β′-AlTiNi<sub>2</sub> by PBE => formation energy from the elements -0.6 eV atom⁻¹
CaNb2O6 [Pbcn], on the r2SCAN structure by evGW0 => theoretical minimum direct band gap 6.20 eV
alpha-tin monosulfide [Pnma, orthorhombic] by revPBE => lattice constant a 11.787 angstrom, cell length b 4.028 angstrom, cell parameter along the c axis 4.626 angstrom [lab value: a = 11.19, b = 3.98, c = 4.33 Å (295 K, synchrotron powder XRD, on the paper's own axes)]
intermetallic RhGa<sub>3</sub> [P4<sub>2</sub>/mnm, tetragonal] by revTPSS => formation energy from the elements -0.4 eV atom⁻¹ [lab value: formation enthalpy -179 kJ/mol (by direct synthesis calorimetry)]
MnI2 [P-3m1] by r2SCAN+U+rVV10 (remark: in its own antiferromagnetic order) => net magnetic moment μ 0.0 Bohr magnetons per atom
wurtzite gallium nitride [P6<sub>3</sub>mc, hexagonal] by r²SCAN (remark: without LO-TO splitting) => highest optical phonon frequency at Γ 696 cm^-1 [lab value: highest zone-centre phonon 692 cm⁻¹ (300 K, inelastic x-ray scattering)]
BaY<sub>2</sub>ZnO<sub>5</sub> (barium yttrium zinc oxide) [Pnma, orthorhombic] by r2SCAN0 => theoretical band gap 5.8 eV
Cr2O3 [R-3c] by r²SCAN => lattice constant a 4.944 angstrom, cell parameter along the c axis 13.642 angstrom [lab value: a = 4.954, c = 13.584 Å (hexagonal)]
ilmenite (iron(II) titanate) by PBE+D3 => formation energy from the elements -2.2 eV atom⁻¹ [lab value: formation enthalpy -1232 kJ/mol (ilmenite, 298 K)]
ferroelectric sodium nitrite by PBE+D3 => ω<sub>max</sub>(Γ) with LO-TO splitting 1333 cm^-1
BaV<sub>6</sub>O<sub>11</sub> (barium vanadium oxide) [P6<sub>3</sub>/mmc, hexagonal] by revPBE+D3 => bulk elastic modulus 196 GPa
Ag<sub>2</sub>GeS<sub>3</sub> [Cmc2<sub>1</sub>, orthorhombic] by r2SCAN0 => formation energy from the elements -0.4 eV atom⁻¹ [lab value: formation enthalpy -198 kJ/mol (298 K, EMF)]
Al<sub>2</sub>Co<sub>3</sub>Si<sub>3</sub>O<sub>12</sub> garnet by MS2 => lattice constant a 11.429 angstrom [lab value: a = 11.46 Å (diffraction)]
SrFe<sub>2</sub>As<sub>2</sub> (Sr-122) [I4/mmm, tetragonal] by rev-vdW-DF2 (remark: without LO-TO splitting) => highest optical phonon frequency at Γ 292 cm^-1 [lab value: highest zone-centre phonon 264 cm⁻¹ (tetragonal ThCr2Si2 type, 300 K, polarized Raman scattering)]
rutile-type chromium dioxide, on the r2SCAN+U structure by HISS => theoretical band gap 0.8 eV
Ba<sub>2</sub>SmInTe<sub>5</sub> (barium samarium indium telluride) [Cmc2<sub>1</sub>, orthorhombic] by r²SCAN (remark: 4f levels left out) => theoretical band gap 1.1 eV
sinoite (disilicon dinitride oxide) by r²SCAN => formation energy from the elements -1.8 eV atom⁻¹ [lab value: formation enthalpy -887.5 kJ/mol (sinoite, 298.15 K)]
skutterudite iridium triantimonide by r2SCANh => volume 25 Å³ per atom [lab value: volume 24.73 Å³/atom (diffraction)]
intermetallic Y<sub>5</sub>Pb<sub>3</sub> [P6<sub>3</sub>/mcm, hexagonal] by vdW-DF3-opt2 => net magnetic moment μ 0.0 Bohr magnetons per atom
B1 rubidium fluoride by revTPSS (remark: without LO-TO splitting) => highest optical phonon frequency at Γ 135 cm^-1 [lab value: highest zone-centre phonon 156 cm⁻¹ (far-infrared reflection)]
NaTl-type InLi by AM05 => lattice constant a 6.792 angstrom [lab value: a = 6.786 Å]
bytízite (Cu<sub>3</sub>SbSe<sub>3</sub>) by rVV10 => theoretical minimum direct band gap 0.58 eV
rutile-type iron(II) fluoride by r²SCAN => formation energy from the elements -2.4 eV atom⁻¹ [lab value: formation enthalpy -706 kJ/mol (298 K)]
zircon-type terbium phosphate by rev-vdW-DF2 => elastic stiffness c33 360 GPa, elastic stiffness c44 71.5 GPa, elastic stiffness c66 15.6 GPa